Simulation summary

SevenNet-l3i5 (machine-learned potential) run on orthorhombic Mn3NiZn4 (space group Cmmm, no. 65) finished: volume = 13.2 Å³/atom
PBE run on cubic Ba2O6SnTi (space group Fm-3m, no. 225), -0.8% (001) biaxial strain finished: volume = 13.8 Å³/atom
SevenNet-l3i5 (machine-learned potential) run on B20 NiSi finished: volume = 11.5 Å³/atom [experiment: NiSi (Pnma): volume 12.09 Å³/atom (diffraction)]
PBEsol run on orthorhombic AlTh (space group Cmcm, no. 63) finished: volume = 25.9 Å³/atom
PBE run on tetragonal Al2CoRu (space group P4/mmm, no. 123), +1.5% uniaxial strain parallel to [001] finished: volume = 12.7 Å³/atom
PBE run on CeNO4 (space group Cmcm) finished: volume = 17.0 Å³/atom
PBE+D3(BJ) run on NbS2 (space group P63/mmc) finished: volume = 18.2 Å³/atom
PBE run on tetragonal ordered Hg0.5Zn0.5Te (space group P-4m2, no. 115) finished: volume = 32.8 Å³/atom
PBEsol run on hexagonal ordered ZrTa0.5Nb0.5N2 (space group P-6m2, no. 187) finished: volume = 11.0 Å³/atom
LDA run on orthorhombic ordered Si0.5Ge0.5 (space group Imm2, no. 44) finished: volume = 20.6 Å³/atom
PBE run on orthorhombic GeSi5 (space group Cmc21, no. 36) finished: volume = 22.5 Å³/atom
MACE-MPA-0 (machine-learned potential) run on wurtzite ZnTe (space group P63mc), at 6 GPa finished: volume = 27.0 Å³/atom [experiment: ZnTe (P63mc) at ambient pressure: volume 27.59 Å³/atom (diffraction)]
PET-OMat-S (machine-learned potential) run on CuMnSb (space group I-4m2), -2% uniaxial strain along [001] finished: volume = 18.9 Å³/atom
PET-OMat-S (machine-learned potential) run on monoclinic C2Ge2HfSi3 (space group Pm, no. 6) finished: volume = 15.2 Å³/atom
PBE run on hexagonal CoGa3Sm8 (space group P63mc, no. 186) finished: volume = 26.8 Å³/atom
PBE run on TaWN2 (space group Pmm2), +3% biaxial strain in the (100) plane finished: volume = 11.1 Å³/atom
rVV10 run on Zr3TiS5Se3 (space group P3m1) finished: volume = 23.3 Å³/atom
PBE run on hexagonal Co6Ge3MgSi3 (space group P-6m2, no. 187), under an applied pressure of 6 GPa finished: volume = 12.2 Å³/atom
PBE run on trigonal CaMoO6Ti (space group P312, no. 149), +1% uniaxial strain parallel to [0001] finished: volume = 13.1 Å³/atom
PBEsol+D3(BJ) run on LaAlSi (space group I41md), +2% biaxial strain in the (001) plane finished: volume = 22.1 Å³/atom
r2SCAN run on trigonal CGe2Si2Sn (space group P3m1, no. 156), -3% uniaxial strain parallel to [0001] finished: volume = 19.2 Å³/atom
PBE run on tetragonal Cl6K2Sn, +3.6% (001) biaxial strain finished: volume = 31.6 Å³/atom [experiment: unstrained Cl6K2Sn (P4/mnc): volume 27.61 Å³/atom (diffraction)]
WC run on tetragonal GaN3Sc2 (space group I4/mmm, no. 139) finished: volume = 10.8 Å³/atom
PET-OMat-S (machine-learned potential) run on orthorhombic BaO3Ti (space group C2221, no. 20), +0.5% uniaxial strain parallel to [001] finished: volume = 13.9 Å³/atom [experiment: unstrained BaO3Ti (R3m): volume 12.84 Å³/atom (diffraction)]
PET-OMAD-S (machine-learned potential) run on Ag2CuSn (space group Pmn21) finished: volume = 16.7 Å³/atom
PBEsol run on PtGeSeTe (space group R3m) finished: volume = 20.8 Å³/atom
PBEsol run on monoclinic CN2Nb3 (space group C2/m, no. 12) finished: volume = 10.7 Å³/atom
r2SCAN run on orthorhombic Ba3O9Ti2Zr (space group Pmm2, no. 25), +1% uniaxial strain parallel to [001] finished: volume = 13.8 Å³/atom
PBEsol run on trigonal ordered Cd0.5Mg0.5Te (space group P3m1, no. 156), -0.8% (0001) biaxial strain finished: volume = 33.5 Å³/atom
r2SCAN run on orthorhombic AlGa2N3 (space group Imm2, no. 44), +1% uniaxial strain parallel to [010] finished: volume = 11.1 Å³/atom
PBEsol run on α-Al2O3 (space group R-3c), at 9 GPa finished: volume = 8.3 Å³/atom [experiment: Al2O3 (R-3c) at ambient pressure: volume 8.49 Å³/atom (diffraction)]
WC run on orthorhombic ordered In0.75Ga0.25Te0.5Se0.5 (space group F222, no. 22), -1% uniaxial strain parallel to [001] finished: volume = 28.3 Å³/atom